DFT results

Crystal & Symmetry & Case & measured & Method & Remark & Result \\
\hline
ordered Cu$_2$Sb$_{0.5}$As$_{0.5}$ & #99 & - & - & PET-OMAD-S (machine-learned potential) & without LO-TO splitting & highest zone-center phonon 221 cm-1 \\
gamma-N$_4$Si$_3$ & - & - & Vickers hardness 35 GPa (γ, spinel), longitudinal speed of sound 12.55 km/s (cubic spinel (gamma), ceramic, Brillouin scattering), transverse speed of sound 7.84 km/s (cubic spinel (gamma), ceramic, Brillouin scattering); N4Si3 (phase not stated): Debye temperature 1248 K & PET-OMat-S (machine-learned potential) & - & Vickers hardness (empirical estimate) 37.59 GPa; longitudinal speed of sound in a polycrystal 12.68 km/s; transverse speed of sound in a polycrystal 7.942 km/s; elastic Debye temperature 1279 K \\
MoS$_4$V & #187 & -1% uniaxial deformation along [1$\bar{1}$00] & - & PBE+D3(BJ) & - & volume 16.7 Å³/atom \\
ZrGa2-type Al$_2$Ti & - & -1.5% biaxial strain parallel to (001) & - & DFT-PBE & - & density of states within about 0.2 eV of the Fermi level 0.412 states/eV per atom; energy relative to the unstrained cell 5.012 meV/atom; mean in-plane stress, positive in tension -3.422 GPa \\
Ba$_3$O$_9$SnZr$_2$ & #65 & - & - & DFT-PBE & - & volume 14.9 Å³/atom \\
Lu$_2$MgO$_6$Ti & #123 & - & - & PW91 & doubtful: it includes the strain energy of another functional's geometry & formation energy -2.94 eV/atom \\
NaWO2 & R-3m & - & - & DFT (LDA) & - & volume 10.0 Å³/atom \\
CrMnTe2 & Pmma & started as Pmma & - & MACE-MPA-0 (machine-learned potential) & doubtful: it relaxed to a cell whose proportions differ from the given one's by over 8%; without LO-TO splitting & highest zone-center phonon 196 cm-1 \\